Simulation summary

tetragonal RaGaBO$_4$ (I$\bar{4}$) by DFT-r2SCAN → density 6.13 g cm⁻³, ΔE vs. competing phases 177 meV per atom, cohesive energy 5.57 eV/atom
rhombohedral Rb$_2$Sn$_2$O$_3$ (R$\bar{3}$m) by DFT-HSE06 → average volume per atom 23.7 Å³ per atom [measured: volume = 23.07 Å³/atom (diffraction)]
Ti2PoS3 (P-6m2), wavelength: 633, thickness: 10 by DFT-r2SCAN → CIELAB chroma C*$_{ab}$ 11, solar absorptance of a flat surface 46 %, visible light transmittance of a film 10 nm thick 49 %, hyperbolic window width ΔE 0.30 eV, absolute reflectance anisotropy between polarizations at 633 nm 21 points
InBi (P4/nmm) by rev-vdW-DF2 → density 8.84 g cm⁻³, total DOS at the Fermi energy 0.22 per eV per atom
TlBeF3 (Cmc21) by DFT-r2SCAN → ε$_{inf}$ 2.61, lowest zone-centre optical mode frequency 40 cm⁻¹, highest zone-centre vibrational frequency including the LO shift 959 cm⁻¹
monoclinic Cs$_2$Sn$_3$S$_6$ (C2/m) by DFT-r2SCAN → net spin moment 0.00 Bohr magnetons per atom
Na2LiAgTe2 (Ibam) by r2SCAN+rVV10 → density 4.26 g cm⁻³, cohesive energy 2.84 eV/atom
triclinic In$_3$Sn$_4$P$_3$S$_4$ (P1) by r2SCAN+rVV10 → net spin moment 0.00 Bohr magnetons per atom
hexagonal CaMgCd (P$\bar{6}$m2) by DFT-r2SCAN → formation energy -0.22 eV/atom
tetragonal Ba$_2$TiSi$_2$O$_8$ (P4bm) by a fit to the RPA's screening (on r2SCAN's bands) → screening parameter 1.38 Å⁻¹
monoclinic CoAlV$_2$O$_8$ (Cm), treated as non-magnetic by DFT-r2SCAN → formation energy -2.40 eV/atom
monoclinic AuSnP (Cc) by DFT-r2SCAN → density 8.25 g cm⁻³, ΔE vs. competing phases -56 meV per atom, cohesive energy 3.51 eV/atom
ThCoH8 (Fm-3m) by DFT-r2SCAN → density 7.77 g cm⁻³, cohesive energy 2.98 eV/atom, total DOS at the Fermi energy 0.317 per eV per atom
orthorhombic Cd$_3$Se$_2$Br$_2$ (Pmc2$_1$) by DFT-HSE06 → theoretical band gap 2.17 eV
rhombohedral MgGa$_4$N$_4$ (R3m) by a calculation of effective masses (r2SCAN on HSE06's structure, without spin-orbit coupling) → effective hole mass m$_h$* along the direction of smallest mass 2.44 m0, highest hole effective mass in any crystal direction 7.12 m0, splitting between the top two valence bands at the VBM 2.67 eV, minimum CB to CB+1 separation ΔE$_{min}$ around the CBM 1.43 eV, smallest separation ΔE$_{min}$ to the next band for near-edge hole states 0.24 eV
LaLuS3 (Pnma) by DFT-r2SCAN → density 5.59 g cm⁻³, ΔE vs. competing phases -7 meV per atom, cohesive energy 5.87 eV/atom